First-principles data

compound & symmetry & case & method & remark & ω_max(Γ) [1/cm] & lab value \\
\hline
Ag3Co & Imm2 & - & MACE-MPA-0 (machine-learned potential) & without LO-TO splitting & 176 & - \\
macedonite (lead titanium oxide) & - & (001) biaxial strain, ε = -1% & DFT (r2SCAN) & without LO-TO splitting & 754 & unstrained PbTiO3 (tetragonal, P4mm): highest zone-centre phonon = 794 cm⁻¹ (single crystal, A1(LO3) mode, Raman) \\
2H-WSSe & - & shear strain of +5.4% between the [0001] and [112̄0] directions & PBE+D3(BJ) & without LO-TO splitting & 417 & WSSe (Janus 2H-type monolayer, P3m1): highest zone-centre phonon = 423 cm⁻¹ (monolayer, 10 K, Raman) \\
Al₂YSi₂ & P3̄m1, trigonal & - & DFT (PBEsol) & without LO-TO splitting & 381 & - \\
B₃P₂As & I4̄m2, tetragonal & uniaxial [100] strain of +1%, laterally clamped & MACE-MPA-0+D3(BJ) (machine-learned potential) & without LO-TO splitting & 587 & - \\
NbAl₂SbO₈ & Cm, monoclinic & - & DFT (r2SCAN) & without LO-TO splitting & 945 & - \\
Hg₆SSe₄Te & P3m1, trigonal & - & Stillinger-Weber (force field) & without LO-TO splitting & 331 & - \\
MoSe₂ (molybdenum(IV) selenide) & - & two-dimensional (2D) nanosheet & PET-OMat-S (machine-learned potential) & without LO-TO splitting & 346 & - \\
Sc2ZnSn & P4/mmm & - & DFT (PBEsol) & without LO-TO splitting & 228 & - \\
Sr2ZrPbO6 & P4/mmm & - & SevenNet-l3i5 (machine-learned potential) & without LO-TO splitting & 692 & - \\
WC-type niobium mononitride & P6̄m2, hexagonal & (0001) biaxial strain, ε = -0.5% & PET-MAD-S 1.6 (machine-learned potential) & without LO-TO splitting & 519 & - \\
wurtzite AlN & P63mc & -0.8% biaxial strain in the (10-10) plane & r²SCAN+D3(BJ) & without LO-TO splitting & 757 & AlN (F-43m): highest zone-centre phonon = 646 cm⁻¹ (film, infrared spectroscopic ellipsometry) \\